DFT results

At the PBEsol level, HfZrIr$_2$As$_2$ (P$\bar{4}$m2) shows a K$_0$ of 172 GPa.
According to r2SCAN, Cd$_4$SSe$_2$Te (P$\bar{4}$m2) has an elastic constant C$_{13}$ of 44.88 GPa, an elastic constant C$_{33}$ of 59.20 GPa, an elastic constant C$_{44}$ of 21.61 GPa, a polycrystalline Poisson's ratio ν (Hill average) of 0.364, a v$_L$ (polycrystal) of 3.629 km/s and a v$_t$ (polycrystal) of 1.678 km/s.
At the HSE06 level, magnesium tin nitride (MgSnN$_2$) (I$\bar{4}$2d) shows a computed smallest direct gap of 2.223 eV. In experiments on MgSnN2 (alloy, Fm-3m), the band gap is 2.3 eV.
According to PBEsol, LaRuAs2 (R-3m) has a formation energy of -0.85 eV atom⁻¹.
According to HSE06, Ra$_2$LaFeO$_6$ (Fm$\bar{3}$m) (remark: not the ground state) has a largest on-site spin moment of 2.883 μ_B.
According to OFR2, Hf$_2$TiN$_2$ (R$\bar{3}$m) (same cell size and shape as Hf$_2$ZrN$_2$) has a DOS within ~0.2 eV of E$_F$ of 0.486 states/eV per atom.
At the PET-OMAD-S (machine-learned potential) level, Zr$_4$GaSnC$_2$ (P$\bar{6}$m2) shows an average volume per atom of 17.1 Å3/atom.
At the SevenNet-0 (machine-learned potential) level, CrTiCoSi (F$\bar{4}$3m) (remark: without LO-TO splitting) shows a top zone-centre optical mode of 286 cm⁻¹.
At the rSCAN level, Ta$_6$AlGe (Pm$\bar{3}$) shows a DOS within ~0.2 eV of E$_F$ of 1.205 states/eV per atom.
At the r2SCAN level, lithium tetrabromozincate (Li$_2$ZnBr$_4$) (I$\bar{4}$) shows a formation energy of -1.54 eV atom⁻¹.
According to HSE06, V$_6$IrAl (Pm$\bar{3}$) (remark: without LO-TO splitting) has a top zone-centre optical mode of 374 cm⁻¹.
According to PBEsol, K$_2$RbYI$_6$ (R3) has a K$_0$ of 10 GPa.
According to rSCAN, trigonal barium silicide has a DOS within ~0.2 eV of E$_F$ of 0.287 states/eV per atom and an average band velocity magnitude at E$_F$ of 5.695 10⁵ m/s.
According to PET-OMat-S (machine-learned potential), Mg$_2$Cd$_3$HgS$_6$ (P3m1) has a shear modulus (VRH average) of 17.57 GPa, a Hill Young's modulus E$_H$ of 47.48 GPa, an elastic constant C$_{11}$ of 82.19 GPa, an elastic constant C$_{12}$ of 41.30 GPa, an elastic constant C$_{13}$ of 36.18 GPa and an elastic constant C$_{33}$ of 86.58 GPa.
According to HSE12, MoSi2-type Au2Al (I4/mmm) (-1% biaxial strain in the (001) plane) has a DOS within ~0.2 eV of E$_F$ of 0.194 states/eV per atom, an average band velocity magnitude at E$_F$ of 13.71 10⁵ m/s, an E(ε) − E(0) of 1.939 meV per atom and an average in-plane stress (tensile positive) of -1.742 GPa.
At the HISS level, Au2CdSnS4 (I-42m) shows a computed VBM–CBM gap of 0.78 eV.
At the PBEsol level, SrLaAsS (R3m) (remark: doubtful) shows a relative permittivity ε$_r$ (electronic contribution, averaged over directions) of 9.713 and a polarization-averaged long-wavelength refractive index of 3.117.
According to AM05, Ni2GaZn (P63/mmc) has a DOS within ~0.2 eV of E$_F$ of 0.539 states/eV per atom.
According to LDA, NaTaO$_2$ (P6$_3$/mmc) has a K$_0$ of 179 GPa.
At the HSE06 level, Ag$_4$Au$_2$TaNbS$_8$ (P$\bar{4}$m2) ((001) in-plane biaxial strain of -3%) shows a strain perpendicular to the (001) plane of 1.018 %.
According to PET-MAD-S 1.6 (machine-learned potential), LiCa$_2$AgCl$_6$ (R3) has a K$_0$ of 33 GPa.
According to r2SCAN, PdAg$_4$Sn (C2/m) has an a-axis length of 9.213 Å, a b-axis lattice constant of 4.333 Å, a lattice parameter c of 5.599 Å, a ρ$_{calc}$ of 10.28 g/cm³, a mean NN distance of 2.768 Å and an angle between the a and c axes of the conventional cell of 108.4 degrees.
At the mBEEF level, Co3PdGeSi3 (R3) shows a DOS within ~0.2 eV of E$_F$ of 0.425 states/eV per atom.
According to LAK, In$_2$SeBr$_4$ (I4/mmm) has a formation energy of -0.68 eV atom⁻¹.